LiVOsSn (space group #216); SOGGA; volume: 14 Å³/atom
Ti5O2 (space group C2/c); MACE-MPA-0 (machine-learned potential); volume: 13 Å³/atom
TiPd5Cu2 (space group #139); r2SCAN; volume: 14 Å³/atom
ZnHg3Te4 (space group #31); Stillinger-Weber (force field); volume: 32 Å³/atom
SrPb2Te2Se (space group #5); r2SCAN; volume: 34 Å³/atom
SrI2 (space group #61); PBEsol; volume: 40 Å³/atom [measured: volume = 41.45 Å³/atom (diffraction)]
YPt2Al (space group #166); r2SCAN; volume: 19 Å³/atom
PtPS (space group #198); PET-MAD-S 1.6 (machine-learned potential); volume: 16 Å³/atom
Ga3Al2N2P3 (space group #8); PET-OMAD-S (machine-learned potential); volume: 16 Å³/atom
Mn3Co4Ga (space group #139); r2SCAN; volume: 11 Å³/atom
LiRhS2 (space group #164); HSE12s; volume: 16 Å³/atom
Ti4CoGe3 (space group #140); SevenNet-0 (machine-learned potential); volume: 15 Å³/atom
Ta3Mo4 (space group #139); PBEsol; volume: 16 Å³/atom
Hf3S2SeTe3 (space group #8); r2SCAN+D3(BJ)-ATM; volume: 28 Å³/atom
Bi3ScO6 (space group #148); r2SCAN; volume: 16 Å³/atom
Nb4SnC2S (space group #187); r2SCAN; volume: 15 Å³/atom
CuC4N6 (space group P42/mnm); rev-vdW-DF2; volume: 15 Å³/atom
Sc3NiZn2 (space group #10); MACE-MPA-0 (machine-learned potential); volume: 18 Å³/atom
Ta3NbN4O4 (space group C2); r2SCAN; volume: 13 Å³/atom
Fe2O3 (space group #167); BEEF-vdW (remark: doubtful: the run may have ended in a false, metastable or unconverged electronic or spin state); volume: 9 Å³/atom [measured: volume = 10.06 Å³/atom (diffraction)]
BaCaPb2Sn4O12 (space group #123); PBEsol; volume: 14 Å³/atom
SrIn2I4 (space group #12); PBEsol; volume: 41 Å³/atom
Sb4SiS8 (space group #216); r2SCAN; volume: 26 Å³/atom
NbAu8 (space group #139); PBEsol; volume: 17 Å³/atom
Be2SiGePSbAs2 (space group #1); r2SCAN; volume: 20 Å³/atom
Ba2ZnAsBi (space group #11); r2SCAN; volume: 36 Å³/atom
Ta2Ti3Nb4 (space group #69); PBEsol; volume: 17 Å³/atom
MgSnO2 (space group Pmm2); LDA; volume: 16 Å³/atom
CaAl2Te4 (space group #125); GAM; volume: 34 Å³/atom
SrAsF (space group Cmcm); HSE06; volume: 21 Å³/atom
tetragonal CeC2 (space group I4/mmm); MACE-MPA-0 (machine-learned potential); volume: 15 Å³/atom [measured: volume = 16.21 Å³/atom (diffraction)]
TaIrSi (space group Pnma); r2SCAN; volume: 15 Å³/atom [measured: volume = 14.64 Å³/atom (diffraction)]